DFT results

[PBE+D3(BJ)] Mo1 S6 Ta1 W1 (No. 8): length of lattice vector a = 11.95 Å, lattice parameter b = 3.210 Å, c lattice constant = 9.482 Å, calculated density = 6.853 g/cc, average nearest-neighbour interatomic distance = 2.412 Å, conventional unit cell angle β = 119.5 °
[DFT-PBE] trigonal Te (P3121): length of lattice vector a = 4.473 Å, c lattice constant = 5.959 Å, calculated density = 6.155 g/cc; vs measured: a = 4.45, c = 5.92 Å (hexagonal), density 6.24 g/cm³ (hexagonal-rhombohedral, metallic)
[DFT (LDA)] Al4 Cu1 Pt1 (No. 97): length of lattice vector a = 6.044 Å, c lattice constant = 4.903 Å, calculated density = 6.798 g/cc, average nearest-neighbour interatomic distance = 2.544 Å, shortest interatomic distance = 2.451 Å
[DFT-PBEsol] W (Pm-3n): length of lattice vector a = 5.036 Å, calculated density = 19.12 g/cc, average nearest-neighbour interatomic distance = 2.592 Å, shortest interatomic distance = 2.518 Å; vs measured: a = 5.048 Å (β), density 19 g/cm³ (β-W (A15), X-ray density from lattice constant)
[DFT-PBEsol] K2Sb2ZrS6 (P-3): length of lattice vector a = 6.770 Å, c lattice constant = 7.339 Å
[DFT-PBE] As1 Ba2 Br2 K1 (No. 38): length of lattice vector a = 12.60 Å, lattice parameter b = 4.644 Å, c lattice constant = 8.046 Å
[DFT-PBE] F3 Ga1 (No. 167): length of lattice vector a = 5.115 Å, c lattice constant = 13.26 Å; vs measured: a = 5.012, c = 12.99 Å (293 K, diffraction)
[DFT-PBEsol] Fe1 Ni1, film, in (001) orientation,, ~8 Å thick ({311} of the parent cubic lattice): length of lattice vector a = 2.477 Å, lattice parameter b = 8.197 Å, average nearest-neighbour interatomic distance = 2.377 Å, vertical distance between the top and bottom atoms = 7.135 Å
[DFT-r2SCAN] Hf1 N3 Zr2 (No. 139), C_N center (next to 4 Hf and 2 Zr), 6.67% C-doped: length of lattice vector a = 3.230 Å, c lattice constant = 13.74 Å, average distance from the dopant site to its 6 nearest neighbors = 2.281 Å, ΔV_atom/V_atom = 0.492 %
[DFT-PBEsol] ordered W0.5Mo0.5N (No. 194): length of lattice vector a = 2.840 Å, c lattice constant = 11.39 Å
[DFT (LDA)] Nb1 O8 Ti2 V1 (No. 1), Pb_Ti center (site 2 of 2), site fraction 1/6: length of lattice vector a = 3.761 Å, lattice parameter b = 6.488 Å, c lattice constant = 6.592 Å, average distance from the dopant site to its 6 nearest neighbors = 2.404 Å, ΔV_atom/V_atom = 3.828 %
[DFT-PBEsol] Hf1 N4 Ti1 Zr2 (No. 10), Cl_N center (next to 2 Hf, 1 Ti and 3 Zr), site fraction 1/16: length of lattice vector a = 5.501 Å, lattice parameter b = 3.191 Å, c lattice constant = 5.524 Å, average distance from the dopant site to its 6 nearest neighbors = 2.463 Å, ΔV_atom/V_atom = 3.083 %
[DFT (LDA)] TiAl2 (I41/amd), Fe substituting for Al (next to 6 Al and 6 Ti), 1 in 16: length of lattice vector a = 3.869 Å, c lattice constant = 23.88 Å, average distance from the dopant site to its 12 nearest neighbors = 2.711 Å, ΔV_atom/V_atom = -1.859 %
[DFT-PBEsol] Al2 O4 Zn1 (No. 141), Sb_Zn center, site fraction 1/4: length of lattice vector a = 5.814 Å, c lattice constant = 8.316 Å, average distance from the dopant site to its 4 nearest neighbors = 2.151 Å, ΔV_atom/V_atom = 5.882 %
[DFT-PBE] EuGa4 (I4/mmm): length of lattice vector a = 4.431 Å, c lattice constant = 10.62 Å, calculated density = 6.865 g/cc, average nearest-neighbour interatomic distance = 2.719 Å, mean interatomic distance between gallium and its 4 nearest neighbouring atoms = 2.609 Å; vs measured: a = 4.38, c = 10.63 Å (BaAl4-type tetragonal, single crystal, 4.5 K, single-crystal TOF neutron diffraction)
[DFT-PBEsol] Al1 As2 Ga2 Sb1 (No. 44): length of lattice vector a = 4.122 Å, lattice parameter b = 4.122 Å, c lattice constant = 17.43 Å
[DFT-PBEsol] As2 Ni1 (No. 15): length of lattice vector a = 6.597 Å, lattice parameter b = 5.924 Å, c lattice constant = 5.935 Å, calculated density = 6.767 g/cc, average nearest-neighbour interatomic distance = 2.284 Å, conventional unit cell angle β = 118.1 °; vs measured: As2 Ni1 (rammelsbergite, Pnnm): density 7.091 g/cm³ (calculated from cell, X-ray)
[DFT-PBEsol] zinc-blende AlP (F-43m): length of lattice vector a = 5.470 Å; vs measured: a = 5.46 Å (300 K)
[DFT-PBE] wurtzite CdTe (P63mc), Al substituting for Cd, 1 in 18: length of lattice vector a = 4.694 Å, c lattice constant = 7.604 Å, average distance from the dopant site to its 4 nearest neighbors = 2.708 Å, ΔV_atom/V_atom = -0.013 %
[DFT-PBEsol] ordered HgS0.625Se0.375 (No. 156), As_S center (site 2 of 5), 6.67% As-doped: length of lattice vector a = 4.226 Å, c lattice constant = 27.74 Å, average distance from the dopant site to its 4 nearest neighbors = 2.544 Å, ΔV_atom/V_atom = 0.326 %
[DFT-PBE] Ba1 Si2 (No. 212): length of lattice vector a = 6.748 Å, calculated density = 4.182 g/cc, average nearest-neighbour interatomic distance = 2.769 Å, mean interatomic distance between barium and its 8 nearest neighbouring atoms = 3.403 Å; vs measured: a = 6.715 Å (SrSi2 type); Ba1 Si2 (orthorhombic Ba1 Si2 type, Pnma): density 3.54 g/cm³
[DFT-PBEsol] Au, film, in (110) orientation,, with a thickness of about 13 Å: length of lattice vector a = 2.886 Å, lattice parameter b = 4.082 Å, average nearest-neighbour interatomic distance = 2.822 Å, vertical distance between the top and bottom atoms = 11.32 Å
[DFT-PBE] F4 Na1 Y1 (No. 166), O_F center (10-fold site), 6.25% O-doped (remark: doubtful): length of lattice vector a = 3.956 Å, c lattice constant = 19.18 Å, average distance from the dopant site to its 10 nearest neighbors = 2.577 Å
[DFT-PBE] LiC (Immm), N substituting for C, under -1.5% of biaxial strain in the (100) plane, 1 in 16: length of lattice vector a = 3.601 Å, lattice parameter b = 4.757 Å, c lattice constant = 5.286 Å, mean shortest interatomic distance from the doping site = 1.215 Å, ΔV_atom/V_atom = -1.173 %
[DFT-PBEsol] C1 V1, film, in (001) orientation,, with a thickness of about 8 Å: length of lattice vector a = 2.920 Å, average nearest-neighbour interatomic distance = 1.980 Å, vertical distance between the top and bottom atoms = 6.254 Å
[DFT-r2SCAN] Al1 In5 N2 Sb4 (No. 6): length of lattice vector a = 7.382 Å, lattice parameter b = 4.163 Å, c lattice constant = 10.27 Å, conventional unit cell angle β = 90.70 °
[DFT-PBE] C1 N1 Nb1 Zr1 (No. 123), Zr-site vanadium, 12.5% V-doped: length of lattice vector a = 3.209 Å, c lattice constant = 4.493 Å, average distance from the dopant site to its 6 nearest neighbors = 2.194 Å, ΔV_atom/V_atom = -1.919 %
[DFT-PBEsol] Al3 Co1 Cu1 (No. 156): length of lattice vector a = 4.032 Å, c lattice constant = 4.895 Å, calculated density = 4.902 g/cc, average nearest-neighbour interatomic distance = 2.410 Å, shortest interatomic distance = 2.372 Å
[DFT-r2SCAN] Hg2 Te3 Zn1 (No. 44): length of lattice vector a = 4.529 Å, lattice parameter b = 13.59 Å, c lattice constant = 6.435 Å
[DFT-PBEsol] Al5 Nb3 (No. 47), Hg_Al center (site 1 of 4), site fraction 1/20: length of lattice vector a = 3.842 Å, lattice parameter b = 4.093 Å, c lattice constant = 8.228 Å, average distance from the dopant site to its 12 nearest neighbors = 2.913 Å, ΔV_atom/V_atom = 0.849 %
[DFT-PBE] Bi1 Sb1 Sn1 Te4, In_Sn center in a sheet, site fraction 1/4: length of lattice vector a = 4.404 Å, vertical distance between the top and bottom atoms = 11.19 Å, average distance from the dopant site to its 6 nearest neighbors = 3.139 Å, change in the in-plane area per atom = 0.182 %
[DFT-PBEsol] In2 S4 Zn1, Li_Zn center in a sheet, site fraction 1/4: length of lattice vector a = 3.842 Å, vertical distance between the top and bottom atoms = 10.11 Å, average distance from the dopant site to its 3 nearest neighbors = 2.360 Å, change in the in-plane area per atom = -0.840 %